First-principles data

When B1 silver fluoride (single point on the r2SCAN geometry) is calculated with HISS, the computed E_g is 2.28 eV. Measurements on it find a band gap of 2.8 eV. When cubic La2O3 (Ia-3) is calculated with r2SCAN0, the computed E_g is 5.86 eV. In experiments on La2O3 (C-form, Ia-3), the optical gap is 5.6 eV (film, onset of strong absorption, UV absorption edge). When forsterite (magnesium orthosilicate) (Pnma) is calculated with HSEsol, the computed E_g is 6.71 eV. When it is measured, the band gap is 8.7 eV (forsterite, 300 K, normal-incidence specular reflectance). When spinel tricobalt tetrasulfide is calculated with r2SCANh, the computed E_g is 1.47 eV. We ran revPBE on orthorhombic SiS2 (Ibam) (remark: it relaxed far from the starting structure) and found that its computed E_g is 3.33 eV. When rock-salt lead selenide (Fm-3m) (structure relaxed with r2SCAN+rVV10) is calculated with G0W0@r2SCAN, plus r2SCAN's shift by spin-orbit coupling, the computed E_g is 0.32 eV. Experiment gives it a band gap of 0.28 eV (300 K). We ran vdW-DF3-opt2 on pyrite-type nickel disulfide and found that its computed E_g is 0.00 eV. As measured, NiS2 (Pa-3) has a band gap of 0.27 eV. When K3B6O10Cl (R3m) (on the r2SCAN structure) is calculated with QSGW, the computed E_g is 10.11 eV. When ilmenite-type magnesium titanate (single point on the r2SCAN geometry) is calculated with an optimally tuned hybrid, the computed E_g is 5.98 eV. When it is measured, the band gap is 3.7 eV (298 K). When B1 potassium hydride is calculated with HSE06, the computed E_g is 4.49 eV. When chalcopyrite CuInSe2 (I-42d) is calculated with HSEsol, the computed E_g is 0.80 eV. As measured, it has a band gap of 1.04 eV (chalcopyrite, 300 K). When delta-NaAsSe2 is calculated with PBE0, the computed E_g is 2.49 eV. When NaAsSe2 (gamma, monoclinic Pc) is measured, the band gap is 1.87 eV (powder, 300 K, diffuse reflectance). When β-lead dioxide (P42/mnm) is calculated with r2SCAN, corrected for spin-orbit coupling, the computed E_g is 0.00 eV. Experiment gives it an optical gap of 1.7 eV (β). We ran PBE0 on cubic scandium fluoride and found that its computed E_g is 9.58 eV. When tetragonal barium gallium tin selenide (Ba4Ga4SnSe12) (P-421c) (structure relaxed with r2SCAN+rVV10) is calculated with G0W0@HSE06, the computed E_g is 3.08 eV. In the lab, it shows a band gap of 2.16 eV (tetragonal). When rhombohedral LiNO3 (lithium nitrate) (R-3c) is calculated with LDA, the computed E_g is 3.12 eV. We ran revPBE on CdI2-type titanium ditelluride (remark: it relaxed far from the starting structure) and found that its computed E_g is 0.00 eV. In the lab, TiTe2 (P-3m1) shows a band gap of 0 eV (metallic, no gap). When YbTe (Fm-3m) (on the r2SCAN+rVV10 structure) is calculated with mTASK, the computed E_g is 0.00 eV. Experimentally, it has a band gap of 2.0 eV. We ran r²SCAN on monoclinic yttrium molybdenum oxide (Y2Mo4O15) (P21/c) and found that its computed E_g is 3.74 eV. In experiments on it, the optical gap is 3.5 eV (roughly, from a Tauc plot for an indirect gap, at an unstated temperature, by diffuse reflectance, on a powder). We ran HSE06 on alpha-silver orthovanadate (single point on the r2SCAN geometry) and found that its computed E_g is 2.04 eV. We ran r2SCAN0 on orthorhombic Rb2CuCl4 (rubidium tetrachlorocuprate) (Cmce) and found that its computed E_g is 4.05 eV. We ran r2SCANh on rhombohedral Tl2O (thallium(I) oxide) (R-3m) and found that its computed E_g is 1.32 eV. When monoclinic Ba2RbP5O15 (Pc) is calculated with HSEsol, the computed E_g is 7.16 eV. When orthorhombic Ag8GeS6 (Pna21) is calculated with GGA-PBE (remark: it relaxed far from the starting structure), the computed E_g is 0.64 eV. When Ag8GeS6 (Pna21) is measured, the band gap is 1.39 eV (single crystal, photocurrent quantum yield spectra). We ran LC-ωPBE on CeWO4Cl (Pc) (on the r2SCAN+U structure) and found that its computed E_g is 8.73 eV. We ran SCAN on cubic cesium hexabromostannate and found that its computed E_g is 1.74 eV. We ran B3LYP on AgI (F-43m) and found that its computed E_g is 2.75 eV. Measurements on it find a band gap of 2.8 eV (zincblende). When spinel cobalt chromite (Fd-3m) is calculated with B3LYP, the computed E_g is 3.99 eV. Experimentally, it has a band gap of 2.5 eV (single crystal, 10 K, optical conductivity onset from reflectivity). We ran vdW-DF2 on perovskite potassium copper fluoride (I4/mcm) and found that its computed E_g is 0.45 eV. When sillenite Bi12GeO20 is calculated with r2SCAN+D4, the computed E_g is 2.92 eV. Experimentally, it has a band gap of 3.25 eV (photoconductivity). When RbCuZrS3 (Cmcm) (on the r2SCAN structure) is calculated with r2SCAN0, the computed E_g is 2.37 eV. Experiment gives RbCuZrS3 (Cmcm) a band gap of 1.44 eV (diffuse reflectance). When yttrium gallium garnet (Y3Ga5O12) is calculated with PBE0, the computed E_g is 6.08 eV. In experiments on Y3Ga5O12 (Ia-3d), the band gap is 6.6 eV (garnet, 298 K).